First-principles data

At the PET-OMAD-S (machine-learned potential) level, SrSnPbTe3 in No. 44 shows a ΔEf of -0.78 eV atom⁻¹.
According to rVV10, ordered Cd0.25Hg0.75O in No. 6 has a hole effective mass mh* harmonically averaged over directions of 1.290 m_0 and a highest Γ-point phonon frequency of the simulation cell of 525.6 cm-1.
According to AM05, chalcopyrite silver thioaluminate has a lowest optical phonon frequency at Γ (imaginary shown as negative) of 37.76 cm-1, a mean high-frequency relative permittivity of 5.969, a directionally averaged long-wavelength refractive index of 2.443 and a Δn (ne − no) of -0.065. Experimentally, AgAlS2 (I-42d) has a refractive index of 2.3 (chalcopyrite).
At the SevenNet-0 (machine-learned potential) level, KSrCO3F in No. 187 ((0001) biaxial strain, ε = -3%) shows a V/N of 15.9 Å3/atom. In the lab, unstrained KSrCO3F (P-6m2) shows a volume of 16.07 Å³/atom (293 K, diffraction).
According to MACE-MPA-0 (machine-learned potential), TiPdAg2 in Pmmn (remark: without LO-TO splitting) has a highest optical phonon frequency at Γ of 196 cm-1.
According to r2SCAN, strontium tin oxide in No. 148 has a ΔEf of -2.42 eV atom⁻¹.
According to HSE12s, zinc-blende GaN in F-43m (+2.4% biaxial strain in the (110) plane, other dimensions held) has a calculated bandgap energy of 2.76 eV. In experiments on unstrained GaN (zincblende, F-43m), the band gap is 3.28 eV.
At the r2SCAN level, wurtzite beryllium monoxide ((10-10) biaxial strain, ε = +2%) (remark: without LO-TO splitting) shows a highest optical phonon frequency at Γ of 871 cm-1. As measured, unstrained BeO (bromellite, P63mc) has a highest zone-centre phonon of 1097 cm⁻¹ (Raman).
According to r2SCANh+SOC, LiGeNO in No. 59 has a calculated direct gap Eg,dir of 3.440 eV.
At the r2SCAN level, NbWRuNi in No. 2 shows a lattice parameter a of 3.796 Å, a b-axis lattice constant of 3.853 Å, a c lattice constant of 3.922 Å, a ρ_calc of 12.64 g cm⁻³, an average nearest-neighbor distance of 2.704 Å and an average distance d_avg from W to the 12 nearest atoms of 2.728 Å.
According to r2SCAN, MgCd4ZnSe6 in P3m1 (remark: without LO-TO splitting) has a highest optical phonon frequency at Γ of 306 cm-1.
According to PBE0, spinel CdIn2O4 in Fd-3m has a calculated direct gap Eg,dir of 3.325 eV.
According to rVV10, cinnabar-type mercury(II) selenide ((11-20) biaxial strain, ε = -1.5%) has a calculated bandgap energy of 0.58 eV. In experiments on unstrained HgSe (F-43m), the band gap is 0.0 eV (zero-gap material).
According to N12, BeO2 in Pa-3 has a V/N of 6.4 Å3/atom.
According to PET-OMat-S (machine-learned potential), AgHg2GaSe4 in No. 121 has a ΔEf of -0.32 eV atom⁻¹.
According to HSE06, scheelite-type scandium orthovanadate in No. 88 ((110) biaxial strain, ε = -1%) has a calculated bandgap energy of 3.85 eV. Experiment gives unstrained ScVO4 (I41/amd) an optical gap of 3.49 eV (77 K, lowest band of the luminescence excitation spectrum).
At the vdW-DF-cx level, TiTaAl6 in C2/m (remark: doubtful: it includes the strain energy of another functional's geometry) shows a ΔEf of -0.37 eV atom⁻¹.
At the r2SCAN level, AgAcPH in No. 129 (remark: without LO-TO splitting) shows a highest optical phonon frequency at Γ of 916 cm-1.
According to HSE06+D3, Se2S in No. 5 ((010) biaxial strain, ε = -0.5%) has a lowest optical phonon frequency at Γ (imaginary shown as negative) of 86.25 cm-1.
At the PBEsol level, thallous arsenate in No. 173 shows a V/N of 21.0 Å3/atom.
According to MACE-MPA-0 (machine-learned potential), NiPdAgIn in Pmmm has a lowest optical phonon frequency at Γ (imaginary shown as negative) of 80.10 cm-1.
At the r2SCAN level, sodium ozonide in No. 4 (ε_[001] = +1%, uniaxial) shows a V/N of 13.0 Å3/atom. Measurements on unstrained NaO3 (Imm2) find a volume of 13.33 Å³/atom (diffraction).
According to PBEsol, NaRb2TeF in No. 123 (remark: without LO-TO splitting) has a highest optical phonon frequency at Γ of 218 cm-1.
According to HSE06, BaCrF6 in R-3 has a V/N of 19.1 Å3/atom. In experiments on BaCrF6 (R-3m), the volume is 13.83 Å³/atom (diffraction).